Computed values

At the rev-vdW-DF2 level, Zr2Hf2SSe7 (P3m1, #156) (biaxial ε_∥ = -1.5%, (0001) plane) shows a cell volume per atom of 24 A^3/atom.

At the DFT (r2SCAN) level, magnesium tin mercury sulfide (Mg2SnHg2S5) (R3m, #160) (external pressure of 12 GPa) shows a theoretical VBM–CBM gap of 0.0 eV.

According to r2SCAN+D4, C18H10Se2 (P21/c, #14) has a static dielectric constant κ of 4.

At the hybrid DFT (HSE06) level, In4SiS3 (Pmmm, #47) shows a theoretical VBM–CBM gap of 0.0 eV.

At the r2SCAN+D3(BJ) level, C2H9N11O8 (C2/c, #15) (external pressure of 2 GPa) (remark: doubtful: two programs disagree under rVV10) shows a conduction-band effective mass of 5.30 m0.

According to hybrid DFT (HSE06), the Fe-Sn compound Fe3Sn (P63/mmc, #194) (+1% [1-100] uniaxial strain) has a theoretical VBM–CBM gap of 0.0 eV.

At the r2SCAN+rVV10 level, Sn4PdNiOs2Ta4 (I-4, #82) (+3% (001) biaxial strain, out-of-plane dimension fixed) shows a conduction-band effective mass of 0.80 m0.

At the OFR2 level, Al2B2N3As (P3m1, #156) (remark: doubtful: it includes the strain energy of another functional's geometry) shows a ΔH_f of -0.3 eV/atom.

At the EV93 level, GaLiSTe (Cc, #9) (remark: doubtful) shows a conduction-band effective mass of 0.63 m0.

At the r2SCAN0 level, In3Ga3NP4As (P1) (-1.5% biaxial strain in the (010) plane) shows a theoretical direct gap E_g,dir of 1.940 eV.

At the MACE-MPA-0 (machine-learned potential) level, copper zinc oxide (CuZn4O5) (Immm, #71) shows a cell volume per atom of 10 A^3/atom.

At the DFT (PBEsol) level, the Rh-Ni-Cu compound RhNi3Cu4 (I4/mmm, #139) (external pressure of 20 GPa) shows a theoretical VBM–CBM gap of 0.0 eV.

At the DFT (PBEsol) level, SnPb3SSe3 (Cm, #8) shows an a-axis lattice constant of 14.11 Å, a b lattice parameter of 4.252 Å, a lattice parameter c of 7.368 Å, a density of 7.704 g/cm3, a nearest-neighbor distance averaged over all atoms of 2.962 Å and a conventional unit cell angle β of 100.0 deg.

At the DFT (r2SCAN) level, the Ba-Au-Zn compound Ba5AuZn4 (P4/mmm, #123) (+0.75% [100] uniaxial strain) shows a density of electronic states g(E) within roughly 0.2 eV on either side of the Fermi level of 0.867 states/eV per atom, an E_strain of 0.287 meV atom⁻¹ and an applied uniaxial stress (σ > 0 for tension) of 0.273 GPa.

According to DFT (r2SCAN), AgCuB2Se4 (I-4, #82) (biaxial ε_∥ = +1.5%, (001) plane) has a cell volume per atom of 18 A^3/atom.

At the r2SCAN+D3(BJ) level, cesium magnesium cadmium phosphide (CsMg3CdP3) (Pmm2, #25) shows a cell volume per atom of 25 A^3/atom.

According to hybrid DFT (HSE06), Cu3Te6BrCl2 (P1, #1) (using the Au3Te6BrCl2 cell parameters) has a theoretical VBM–CBM gap of 0.0 eV.

According to GW (G0W0 from PBE), ZrTeFI (R3m, #160) (40% unlike-species pairs, R3m ordering) has a theoretical VBM–CBM gap of 1.4 eV.

At the DFT (r2SCAN) level, ZnMgSSe (P2/m, #10) shows a density of 4.560 g/cm3, a nearest-neighbor distance averaged over all atoms of 2.608 Å, an a-axis lattice constant of 6.454 Å, a b lattice parameter of 3.721 Å, a lattice parameter c of 6.459 Å and a conventional unit cell angle β of 109.6 deg.

According to DFT (r2SCAN), ZnCu3O4 (Pm-3n) has a theoretical VBM–CBM gap of 0.0 eV.

Experiment gives unstrained CdSe (P63mc) a volume of 28.05 Å³/atom (diffraction). According to DFT (r2SCAN), rock-salt CdSe (-0.75% [001] uniaxial strain) has a cell volume per atom of 23 A^3/atom.

At the PBEsol+D3(BJ)-ATM level, the U-Zn-Ga compound UZnGa (P63/mmc, #194) shows a density of electronic states g(E) within roughly 0.2 eV on either side of the Fermi level of 1.288 states/eV per atom, a spin polarisation in the vicinity of the Fermi level of 28.99 % and a max. atomic spin moment m_s of 1.791 μB.

At the PET-OMat-S (machine-learned potential) level, the La-Y compound LaY4 (I4/m, #87) shows a ΔH_f of 0.0 eV/atom.

According to DFT (r2SCAN), LiTaO2 (P3m1) (P3m1 order with 25% unlike pairs) has a density of electronic states g(E) within roughly 0.4 eV on either side of the Fermi level of 0.280 states/eV per atom and an energy relative to the P63/mmc ordering of 589.1 meV atom⁻¹.

According to LAK, Al3Ga2BAs6 (Cm, #8) (biaxial ε_∥ = -1.2%, (010) plane) has a hole conductivity effective mass (directional harmonic mean) of 0.277 m0.

At the DFT (r2SCAN) level, yttrium scandium aluminum nitride (Y3Sc3Al2N8) (R3m, #160) (-1.5% [1-100] uniaxial strain) shows a cell volume per atom of 12 A^3/atom.

At the DFT (r2SCAN) level, zircon-type LuVO4 (I41/amd) (-3% biaxial strain in the (001) plane) shows a conduction-band effective mass of 1.16 m0.

At the DFT (r2SCAN) level, Fe2Co2Pt4Ni5 (Cm) shows a density of electronic states g(E) within roughly 0.4 eV on either side of the Fermi level of 0.763 states/eV per atom, a spin polarisation in the vicinity of the Fermi level of -61.63 % and a max. atomic spin moment m_s of 3.288 μB.

At the HSE06+D3(BJ) level, C6H8In2O4 (P-1, #2) shows a conduction-band effective mass of 0.72 m0.

According to DFT (r2SCAN), cesium rhodium iodide (Cs2RhI5) (P4/mmm, #123) (remark: doubtful) has a density of electronic states g(E) within roughly 0.2 eV on either side of the Fermi level of 1.041 states/eV per atom.

According to HSE12s, hafnium tin zirconium sulfide (HfSn2ZrS8) (C2/m, #12) has a theoretical direct gap E_g,dir of 1.267 eV.

At the hybrid DFT (HSE06) level, Sn5S2SeTe2 (R-3m, #166) (external pressure of 2 GPa) shows a theoretical VBM–CBM gap of 0.0 eV.